Simulation summary

ordered ZnS0.75Se0.25 (space group Cm, No. 8) | Stillinger-Weber (force field) | volume 20.6 Å³/atom
V3Ni2 (space group Fmmm, No. 69) | DFT-PBEsol | volume 11.7 Å³/atom
Ti3PN (space group Cmcm, No. 63) | PET-MAD-S 1.6 (machine-learned potential) | volume 12.6 Å³/atom
rock-salt SnSe (space group Fm-3m, No. 225) | MACE-MPA-0 (machine-learned potential) | volume 27.6 Å³/atom [experiment: volume 27.27 Å³/atom (diffraction)]
ScNb8 (space group I4/mmm, No. 139) | DFT-HSE06 | volume 18.5 Å³/atom
MoPAs (space group Cmc21) | MACE-MPA-0 (machine-learned potential) | volume 15.6 Å³/atom
RaGa2Br6 (space group R3, No. 146) | PET-MAD-S 1.6+D3(BJ) (machine-learned potential) | volume 35.4 Å³/atom
Mg3Y2CuAu (space group Amm2, No. 38) | r2SCAN+rVV10 | volume 23.0 Å³/atom
Zr6MnCu (space group Cmmm, No. 65) | DFT-r2SCAN | volume 19.9 Å³/atom
Zr4RuOs3Fe4Sn4 (space group P-43m) | DFT-HSE06 | volume 15.8 Å³/atom
CrNi5 (space group P-62m, No. 189) | SevenNet-l3i5 (machine-learned potential) | volume 10.9 Å³/atom
Sc5SiSeS4 (space group C2/m, No. 12) | DFT-PBEsol | volume 19.4 Å³/atom
Eu2CN2Cl2 (space group C2/m, No. 12) | DFT-r2SCAN | volume 20.5 Å³/atom [experiment: volume 20.79 Å³/atom (diffraction)]
WO3 (space group P4/nmm, No. 129) | PET-OMat-S (machine-learned potential) (remark: doubtful: this method may have relaxed the cell to another structure than the given one) | volume 14.3 Å³/atom [experiment: volume 13.83 Å³/atom (diffraction)]
Au2CuAg5 (space group I4/mmm, No. 139) | DFT-r2SCAN | volume 16.7 Å³/atom
CaLa3Pt2Si2 (space group Pm, No. 6) | DFT-r2SCAN | volume 25.5 Å³/atom